First-principles data

With r2SCANh, we obtain for TmNi2B2C (I4/mmm) (remark: 4f moments left out) a magnetic moment of 0.1 μB/atom.
Calculations on ferrous aluminate spinel with vdW-DF2 yield a spin moment of Fe of 3.19 μB.
Calculations on cubic calcium difluoride (Fm-3m, no. 225) with revTPSS yield a bulk modulus of 81 GPa. As measured, it has a bulk modulus of 82.71 GPa (single crystal).
Calculations on rhombohedral elemental antimony (R-3m, no. 166) with B3LYP (remark: it relaxed far from the starting structure) yield a theoretical band gap of 2.4 eV. In the lab, Sb (amorphous) shows a band gap of 0.1 eV.
Calculations on TiCl4 (P21/c) with vdW-DF-cx yield a theoretical band gap of 3.4 eV.
Calculations on B27-titanium monoboride with revTPSS yield a formation energy of -0.9 eV/atom. When it is measured, the formation enthalpy is -160 kJ/mol (298 K).
Calculations on rutile manganous fluoride with BEEF-vdW yield a volume of 14 Å³/atom. Experiment gives it a volume of 13.10 Å³/atom (diffraction).
Calculations on tetragonal indium metal (I4/mmm, no. 139) with rVV10 (remark: in the listed cell's axes, as a mean over any domains of the calculated Fm-3m structure) yield an elastic constant C11 of 40.2 GPa, an elastic constant C12 of 28.7 GPa, an elastic constant C13 of 33.8 GPa, an elastic constant C33 of 35.1 GPa, an elastic constant C44 of 5.8 GPa and an elastic constant C66 of 0.65 GPa. Measurements on it find a C11 of 45.4 GPa (body-centered tetragonal, single crystal, 298 K, adiabatic), a C12 of 39.7 GPa (bct, single crystal, 300 K), a C13 of 41.51 GPa (tetragonal, single crystal, 300 K, adiabatic), a C33 of 44.4 GPa (single crystal, 293 K), a C44 of 6.55 GPa (single crystal, 293 K) and a C66 of 12.2 GPa (tetragonal, single crystal, 300 K, adiabatic).